Calculated properties

Al2 As3 Ga2 N1 (R3m) by PET-MAD-S 1.6 (machine-learned potential) -> formation enthalpy -0.33 eV/atom
rock-salt NbC by DFT-r2SCAN (remark: doubtful: it includes the strain energy of another functional's geometry) -> formation enthalpy -0.70 eV/atom; vs experimental value: formation enthalpy -138.9 kJ/mol (298 K)
MoNiSi (F-43m) by DFT-r2SCAN (remark: doubtful: it includes the strain energy of another functional's geometry) -> formation enthalpy -0.03 eV/atom
ordered Zr0.75Hf0.25O2 (I-42m) by DFT-PBE -> formation enthalpy -3.45 eV/atom
6H-CdI2 (P-3m1) by PBE+D3(BJ) -> formation enthalpy -0.86 eV/atom; vs experimental value: CdI2 (CdI2 type, P-3m1): formation enthalpy -48 kcal/mol (298 K)
ordered Sn0.2Si0.3Ge0.5 (I-4m2) by PET-OMat-S (machine-learned potential) -> formation enthalpy 0.07 eV/atom
Cu1 Ga1 O2 (P3m1) by PBE+D3 (remark: doubtful: it includes the strain energy of another functional's geometry) -> formation enthalpy -1.03 eV/atom
Pt5InP (P4/mmm) by PET-OMAD-S (machine-learned potential) -> formation enthalpy -0.46 eV/atom
O4 Si1 Zr1 (P21) by DFT-PBE -> formation enthalpy -3.03 eV/atom; vs experimental value: O4 Si1 Zr1 (zircon, I41/amd): formation enthalpy -2033.4 kJ/mol (298 K)
Ba2VNiO6 (P4/mmm) by DFT-PBE -> formation enthalpy -2.12 eV/atom
Co3 Fe1 Mn1 Ni3 (Pmm2) by DFT-PBEsol -> formation enthalpy -0.01 eV/atom
TiTaNbAl9 (Fmm2) by DFT-r2SCAN -> formation enthalpy -0.44 eV/atom
Al1 As1 Ga3 P2 Sb1 (Amm2) by DFT (LDA) (remark: doubtful: it includes the strain energy of another functional's geometry) -> formation enthalpy -0.34 eV/atom
B20 MnSi (P213) by DFT (LDA) -> formation enthalpy -0.57 eV/atom; vs experimental value: formation enthalpy -14.48 kcal/mol (298 K)
ScAlB2N4 (P-6m2) by MACE-MPA-0 (machine-learned potential) (remark: doubtful: it includes the strain energy of another functional's geometry) -> formation enthalpy -0.16 eV/atom
ordered Sn0.375Si0.625 (Cmm2) by SCAN -> formation enthalpy 0.18 eV/atom
Fe2Co3MnNi2 (Pmmm) by rVV10 (remark: doubtful: it includes the strain energy of another functional's geometry) -> formation enthalpy 0.04 eV/atom
Ba2GaTaO6 (Fm-3m) by DFT-r2SCAN -> formation enthalpy -3.05 eV/atom
α-MoB2 (P6/mmm) by DFT-PBEsol -> formation enthalpy -0.34 eV/atom; vs experimental value: formation enthalpy -96.2 kJ/mol (hexagonal, 298 K)
C1 Hf2 N1 (P4/mmm) by DFT-PBE (remark: doubtful) -> formation enthalpy -1.39 eV/atom
Cs2Se5 (P212121) by DFT-PBE -> formation enthalpy -0.63 eV/atom
Cd2PCl (R3m) by PBE+D3(BJ) -> formation enthalpy -0.35 eV/atom
Hf1 O4 Si1 (I41md) by MACE-MPA-0+D3(BJ) (machine-learned potential) -> formation enthalpy -3.18 eV/atom; vs experimental value: Hf1 O4 Si1 (I41/amd): formation enthalpy -2050 kJ/mol (powder, 298 K, drop solution calorimetry)
Hf2 O6 Sn1 (P-3m1) by PW91 (remark: doubtful: it includes the strain energy of another functional's geometry) -> formation enthalpy -2.88 eV/atom